Crystal & Symmetry & System & lab value & Theory & Remark & Mean atomic volume [Å³ per atom] \\
\hline
Pb3S2Te & I4/mmm & -1% [001] uniaxial strain & - & LDA & - & 27.3 \\
Bi2Se & P-3m1 & - & - & r²SCAN+D4 & - & 31.2 \\
NaCl-type NaI & - & - & volume 33.90 Å³/atom (diffraction) & SCAN & - & 33.3 \\
GeSiO4 & P321 & - & - & rigid-ion Morse (force field) & - & 18.2 \\
GaAl2As3 & Imm2 & - & - & LDA & - & 22.6 \\
orthorhombic-I HfO2 & Pbca & +0.8% biaxial strain in the (100) plane & unstrained HfO2 (Pbca): volume 11.04 Å³/atom (diffraction) & PBEsol & - & 11.4 \\
TaW4CN4 & P-6m2 & - & - & PET-OMAD-S (machine-learned potential) & - & 10.3 \\
anti-rutile Ti2N & - & +1.5% [100] uniaxial strain & unstrained Ti2N (P42/mnm): volume 12.37 Å³/atom (diffraction) & GFN1-xTB (tight binding) & - & 12.1 \\
Ga2AlP3 & Cc & +0.75% [001] uniaxial strain & - & PBEsol & - & 20.3 \\
awaruite (Ni3Fe) & - & under biaxial strain of -1.5% in the (001) plane & unstrained Ni3Fe (Pm-3m): volume 11.14 Å³/atom (diffraction) & MEAM (force field) & - & 11.0 \\
rock salt ZrN & Fm-3m & - & volume 11.99 Å³/atom (diffraction) & r2SCAN & - & 12.1 \\
CaGaN & P4/nmm & under biaxial strain of +0.8% in the (001) plane & unstrained CaGaN (P4/nmm): volume 16.05 Å³/atom (diffraction) & LDA & - & 15.3 \\
Fe2Pt3 & R-3m & - & - & SevenNet-0 (machine-learned potential) & - & 13.6 \\
Al4PAs2Sb & Pm & - & - & PET-OMAD-S (machine-learned potential) & - & 23.6 \\
In2AlN3 & Cmc21 & at 20 GPa & - & SevenNet-0 (machine-learned potential) & - & 12.7 \\
BaSrHfTiO6 & Pmm2 & - & - & PET-MAD-S 1.6 (machine-learned potential) & - & 13.4 \\
K2NaCl3 & P-3m1 & under biaxial strain of -2.4% in the (0001) plane & - & PBE & - & 28.2 \\
Si-III & - & at 4.5 GPa & Si (Ia-3) at ambient pressure: volume 18.26 Å³/atom (diffraction) & WC & - & 17.2 \\
Ag & - & - & volume 16.87 Å³/atom (diffraction) & GFN1-xTB (tight binding) & - & 18.9 \\
WMo & Cmme & -2% biaxial strain in the (010) plane & - & MACE-MPA-0 (machine-learned potential) & - & 15.5 \\
PbSnO3 & P4mm & - & PbSnO3 (Fd-3m): volume 15.39 Å³/atom (diffraction) & PBE & - & 14.3 \\
InAuO & Cmme & under biaxial strain of -1.5% in the (001) plane & - & MACE-MPA-0 (machine-learned potential) & - & 21.5 \\
NaCrO2 & C2/m & under biaxial strain of -1.5% in the (001) plane & - & PBEsol & - & 9.8 \\
WSSe & P-3m1 & P-3m1 order with 15% unlike pairs & - & GFN1-xTB (tight binding) & doubtful: it relaxed to a cell whose proportions differ from the given one's by over 8% & 17.9 \\
Ba2FeTaO6 & P4/mmm & +2.4% [100] uniaxial strain & - & MACE-MPA-0 (machine-learned potential) & not the ground state & 14.1 \\
AlCu & P63/mmc & - & AlCu (C2/m): volume 14.03 Å³/atom (diffraction) & MACE-MPA-0 (machine-learned potential) & - & 15.6 \\
HfNb3N4 & Imm2 & +3% biaxial strain in the (100) plane & - & PET-OMat-S (machine-learned potential) & - & 11.6 \\
WHfO4 & Cmmm & under biaxial strain of -2.4% in the (001) plane & - & MACE-MPA-0 (machine-learned potential) & doubtful: it relaxed to a cell whose proportions differ from the given one's by over 8% & 12.3 \\
TiW2NbSi4 & Pmm2 & - & - & PET-MAD-S 1.6 (machine-learned potential) & - & 14.9 \\
cubic CaZrO3 & Pm-3m & - & volume 12.99 Å³/atom (diffraction) & MACE-MPA-0 (machine-learned potential) & - & 14.4 \\
SiGe & I212121 & - & - & PET-OMat-S (machine-learned potential) & - & 21.9 \\
hexagonal Gd2O3 & P-3m1 & - & Gd2O3 (Ia-3): volume 15.80 Å³/atom (293 K, diffraction) & SevenNet-l3i5+D3(BJ) (machine-learned potential) & - & 14.1 \\